Computed values

r²SCAN predicts that TaNO (C2/m) has a mean electronic relative permittivity of 6.715 and a long-wavelength refractive index (mean over directions) of 2.591.
HSE06 gives Rh3Ga (Pm-3m) a density of states within about 0.2 eV of the Fermi level of 0.588 states/eV per atom, a mean Fermi velocity of 4.719 10⁵ m/s, a shear modulus (Hill average) of 67.93 GPa, a Young's modulus (Hill average) of 186.3 GPa, an elastic constant C11 of 284.0 GPa and an elastic constant C12 of 219.6 GPa.
HSE06 gives HgMg3Se3Te (P3m1) (+2.4% biaxial strain in the (11-20) plane) a volume of 29 Å³/atom.
r²SCAN+SOC gives SrZnGa4 (P6/mmm) a density of states within about 0.2 eV of the Fermi level of 0.401 states/eV per atom.
PBEsol+DMFT gives MnNbAl (P63/mmc) (on the lattice of TiNbAl) a largest lasting moment of a d shell in the paramagnet of 2.729 μB and a largest instantaneous moment of a d shell of 3.127 μB.
r²SCAN gives Pd2AuInSn (P3m1) a formation energy of -0.4 eV/atom.
r²SCAN gives AgCuAl2S4 (I-42m) (remark: without LO-TO splitting) a highest zone-center phonon of 454 cm-1.
PBEsol gives ScTiB4 (P6/mmm) (1 + 1 superlattice) (remark: doubtful: two programs disagree under PBEsol) a resistivity from phonons at 300 K (along c) of 7.420 μΩ cm.
LDA gives TlGa3Al2P6 (P3m1) a hole mass (harmonic mean over directions) of 0.288 m_e.
PET-MAD-S 1.6 (machine-learned potential) gives CdGeP2 (I-42d) (on the lattice of CdGeAs2) a lowest optical phonon at the zone centre (negative if imaginary) of 71.66 cm⁻¹.
r²SCAN gives SrLa2O2F4 (I4/mmm) a formation energy of -4.1 eV/atom.
PET-OMat-S (machine-learned potential) predicts that YTiRu2 (P4/mmm) has a lowest optical phonon at the zone centre (negative if imaginary) of 111.0 cm⁻¹.
r²SCAN predicts that PbF3 (Fm-3m) has a static dielectric constant of 8.
HSE06 gives Sn7Ge3PbSi (P3m1) (at 4.5 GPa) a computed band gap of 0.0 eV.
PBEsol predicts that Zr2Al (I4/mcm) (+4.5% uniaxial strain along [100]) has a computed band gap of 0.0 eV. Experimentally, unstrained Zr2Al (phase not stated) has a band gap of 0 eV (metallic, no gap).
LDA gives TaWMoC3 (R3) a volume of 10 Å³/atom.
B3PW91 predicts that Ca2NH (P-3m1) has a volume of 16 Å³/atom. When Ca2NH (Fd-3m) is measured, the volume is 16.28 Å³/atom (293 K, diffraction).
optPBE-vdW gives GeSe2O6 (P21/c) a volume of 14 Å³/atom.
r²SCAN gives K2MgTiTe4 (I-42m) an electron effective mass of 1.22 m_e.
MGGAC predicts that MnZrF6 (Fm-3m) (on the lattice of MnTiF6) has a largest spin moment on one atom of 4.615 μB.
MS1 gives B2 VRu a density of states within about 0.2 eV of the Fermi level of 1.528 states/eV per atom and a mean Fermi velocity of 3.230 10⁵ m/s.
r²SCANh predicts that K2AlF5 (P4/mmm) has a volume of 16 Å³/atom. In experiments on it, the volume is 16.45 Å³/atom (diffraction).
r²SCAN+SOC predicts that LaYIn2S6 (Pmn21) has a formation energy of -1.6 eV/atom.
rSCAN predicts that HfZrSc2Ga4Sb4 (I4mm) has a computed band gap of 0.0 eV.
AM05 gives V2ZnN (P63/mmc) a density of states within about 0.2 eV of the Fermi level of 0.677 states/eV per atom.
PBEsol predicts that Sr2YLuAg2Se6 (Cm) has a longitudinal speed of sound in a polycrystal of 3.835 km/s, a transverse speed of sound in a polycrystal of 2.080 km/s and an elastic Debye temperature of 236.8 K.
SevenNet-l3i5 (machine-learned potential) gives Rb2AuBr (R-3m) a volume of 45 Å³/atom.
r²SCAN gives WSe3 (Pm-3m) (+1.6% biaxial strain in the (001) plane) a mean in-plane stress, positive in tension of 2.501 GPa.
PBEsol predicts that K3Ag3Sb2 (R-3m) has an electron effective mass of 0.24 m_e.
PBEsol gives CdSnN2 (I-42d) a lowest optical phonon at the zone centre (negative if imaginary) of 99.33 cm⁻¹.
HSE06 gives Zr4AuAlN2 (P-6m2) a formation energy of -1.2 eV/atom.
TPSS predicts that VRuFe4 (F-43m) (on the lattice of TaRuFe4) (remark: doubtful) has a density of states within about 0.2 eV of the Fermi level of 1.334 states/eV per atom, a spin polarisation near the Fermi level of -23.61 % and a largest spin moment on one atom of 2.129 μB.